Calculated properties

crystal, space group, case, measured, functional, V/N [Å³ per atom]
tetragonal Ti2VNi, P4/mmm, -, -, rVV10, 14.5
trigonal MgCd3S2Te2, P3m1, -, -, HSE12s, 29.6
rhombohedral InAl3PSb3, R3m, -, -, PET-OMAD-S+D3(BJ) (machine-learned potential), 27.2
MoPt2-type CrNi2, -, -, -, r2SCAN+rVV10, 10.5
tetragonal BaMg2Sb2, I4/mmm, -, BaMg2Sb2 (P-3m1): volume = 31.92 Å³/atom (diffraction), optB88-vdW, 31.2
tetragonal Ga2CO, P-4m2, -, -, DFT-r2SCAN, 12.1
rhombohedral Rb2InBiBr6, R3, -, -, PET-MAD-S 1.6 (machine-learned potential), 39.7
NaLiTa2S4, P-3m1, -, -, DFT-PBEsol, 16.4
monoclinic SrSe2, C2/c, -, -, PET-OMAD-S (machine-learned potential), 27.9
trigonal AlSiP, P3m1, -1.5% uniaxial strain along [0001], -, WC, 20.6
monoclinic BaSrPtO3, C2/m, -, -, DFT-HSE06, 16.3
orthorhombic MgZr3N, Pmmm, -1.2% uniaxial strain along [100], -, DFT-HSE06, 18.9
cubic perovskite BaMoO3, Pm-3m, -0.5% uniaxial strain along [001], -, DFT-HSE06, 12.9
trigonal Ge3S4Te2, P-3m1, -, -, r2SCAN+rVV10, 22.2
cubic NaRa2O6Br, Fm-3m, -1.5% biaxial strain in the (001) plane, -, optB88-vdW, 14.5
monoclinic SnPbSi2O8, P2/m, -, -, DFT-PBEsol, 10.4